At the HSE06 level, Ga₄AlN₄P (space group R3m) shows a formation energy of -0.49 eV/atom.
At the PBEsol level, In₄PBiSb₂ (space group R3m) shows a formation energy of -0.03 eV/atom.
At the MACE-MPA-0 (machine-learned potential) level, Cd₃Zn₂S₄Se (space group R3m) (-1.5% uniaxial strain along [11-20], other dimensions held) shows an energy relative to the unstrained cell of 1.366 meV/atom and a uniaxial stress, positive in tension of -1.205 GPa.
According to r2SCANh, Li₂ScTlS₂Se₂ (space group P1) has a volume of 24.9 Å³/atom.
According to PBEsol, Sr₄BiMoH₄ (space group Cmmm) has a magnetic moment of 0.47 μB/atom.
At the PBEsol level, Ti4Co7Ni (space group P2/m) shows a density of states within about 0.4 eV of the Fermi level of 1.382 states/eV per atom, a shear modulus (Hill average) of 119.4 GPa, a Young's modulus (Hill average) of 304.9 GPa, a highest zone-centre vibration of the computed cell of 397.9 cm⁻¹, a Poisson's ratio (Hill average) of 0.277 and a longitudinal speed of sound in a polycrystal of 7.049 km/s.
At the r2SCAN level, InAl₂N₃ (space group P3̄m1) (remark: without LO-TO splitting) shows a highest zone-center phonon of 729 cm-1.
At the optB88-vdW level, AlSb (space group P4₂/mnm) (on the lattice of GaSb) shows a lowest optical phonon at the zone centre (negative if imaginary) of 14.87 cm⁻¹.
At the r2SCAN+rVV10 level, Hf₂TiSe₃S₃ (space group P1) shows a calculated band gap of 0.55 eV.
At the HSE06 level, In2SbTe (space group P4/mmm) shows an elastic Debye temperature of 211.6 K.
According to N12, MgSiO3 (space group R3c) has an elastic constant C13 of 116.3 GPa, an elastic constant C33 of 405.8 GPa, an elastic constant C44 of 144.0 GPa, a Poisson's ratio (Hill average) of 0.235, a longitudinal speed of sound in a polycrystal of 10.48 km/s and a transverse speed of sound in a polycrystal of 6.164 km/s. In experiments on MgSiO3 (Pnma), the transverse speed of sound is 6.49 km/s (polycrystal, Brillouin scattering). In experiments on MgSiO3 (orthorhombic), the Poisson's ratio is 0.216 (single crystal, 298 K, Hill average from single-crystal elastic constants, Brillouin scattering). In experiments on MgSiO3 (perovskite, Pnma), the longitudinal speed of sound is 10.94 km/s (298 K, isotropic average).
At the PET-OMat-S (machine-learned potential) level, MnIrCoGe (space group F4̄3m) shows a bulk modulus of 186 GPa.